DFT results

MgZn5O6 [No. 21], -1.6% (010) biaxial strain
functional: PET-OMAD-S (machine-learned potential)
V/N: 11.7 Å³/atom

Hf3CdC [No. 63]
functional: r2SCAN
V/N: 18.1 Å³/atom

MoMnAs [P-43m], -0.75% uniaxial strain along [110]
functional: PET-OMat-S (machine-learned potential)
V/N: 15.7 Å³/atom

In5AlP6 [No. 6], +1.5% (010) biaxial strain
functional: HSE06
V/N: 25.2 Å³/atom

TaV2N3 [No. 155]
functional: HSE06
V/N: 9.2 Å³/atom

BSeS [P-1]
functional: r2SCAN+D3(BJ)
V/N: 22.8 Å³/atom

Ta3NbMo2 [No. 139], +0.5% (001) biaxial strain
functional: MACE-MPA-0 (machine-learned potential)
V/N: 17.4 Å³/atom

Bi6Se4S2Te3 [No. 8]
functional: PET-MAD-S 1.6+D3(BJ) (machine-learned potential)
V/N: 30.1 Å³/atom

GaAl4As2Sb3 [No. 119], -0.5% (001) biaxial strain
functional: PET-OMat-S+D3(BJ) (machine-learned potential)
V/N: 26.4 Å³/atom

Ca2CeIr [Cmcm]
functional: PBEsol
V/N: 29.0 Å³/atom

Ti5Ga [No. 65]
functional: r2SCAN
V/N: 16.6 Å³/atom

Hf3ZrC2 [No. 6], uniaxially strained by +1% along [010]
functional: SevenNet-l3i5 (machine-learned potential)
V/N: 17.2 Å³/atom

nickeline (nickel arsenide), +1.5% (10-10) biaxial strain
functional: PET-OMat-S (machine-learned potential)
V/N: 14.6 Å³/atom
lab value: unstrained NiAs (P63/mmc): volume = 14.07 Å³/atom (diffraction)

PbIn2SnO6 [No. 148]
functional: PBEsol
V/N: 15.8 Å³/atom

V5Pd [No. 123]
functional: MEAM (force field)
V/N: 14.1 Å³/atom

Ta3NbW2Cu2 [No. 25]
functional: r2SCAN+rVV10
V/N: 15.8 Å³/atom

W8Pt [No. 139], at a pressure of 12 GPa
functional: GFN1-xTB (tight binding)
V/N: 16.5 Å³/atom

MgGa2GeO6 [No. 148]
functional: PBEsol
V/N: 10.4 Å³/atom

Hf4Si2GeZn [No. 187]
functional: PET-MAD-S 1.6 (machine-learned potential)
V/N: 19.6 Å³/atom

Ce2Ir3PdSi4 [P-4m2]
functional: HSEsol
remark: doubtful
V/N: 17.0 Å³/atom

ReO3 [P6/mmm]
functional: MACE-MPA-0 (machine-learned potential)
V/N: 10.7 Å³/atom
lab value: ReO3 (Pm-3m): volume = 13.02 Å³/atom (diffraction)

Fe2Pt5Ni2Si [No. 123]
functional: OFR2
remark: doubtful
V/N: 13.4 Å³/atom

Ti6O [P-31c], -2% biaxial strain in the (0001) plane
functional: GFN1-xTB (tight binding)
V/N: 15.5 Å³/atom
lab value: unstrained Ti6O (P-31c): volume = 15.49 Å³/atom (diffraction)

CaLaN [P4/nmm]
functional: SG4
V/N: 26.3 Å³/atom

2H-YCuO2 [No. 194], -1.2% (10-10) biaxial strain
functional: PET-OMAD-S+D3(BJ) (machine-learned potential)
V/N: 14.5 Å³/atom

KPdAu3C6N6 [P312]
functional: PBEsol
V/N: 17.8 Å³/atom

MnCoBi3 [No. 65]
functional: PBEsol
V/N: 22.8 Å³/atom

Ge2H4O2SSe [Pc], at 1 GPa
functional: HSE06+D3
V/N: 14.1 Å³/atom

HfTaW2C4 [No. 12], +0.8% (001) biaxial strain
functional: PBEsol
V/N: 11.0 Å³/atom

post-perovskite Fe2O3 [Cmcm], +2.4% biaxial strain in the (010) plane
functional: rigid-ion Morse (force field)
V/N: 9.2 Å³/atom
lab value: unstrained Fe2O3 (R-3c): volume = 10.09 Å³/atom (diffraction)

In4BNSb4 [No. 160]
functional: PET-OMat-S (machine-learned potential)
V/N: 28.2 Å³/atom

MgScAlTe4 [No. 82], uniaxially strained by +1% along [110]
functional: SevenNet-0 (machine-learned potential)
V/N: 35.1 Å³/atom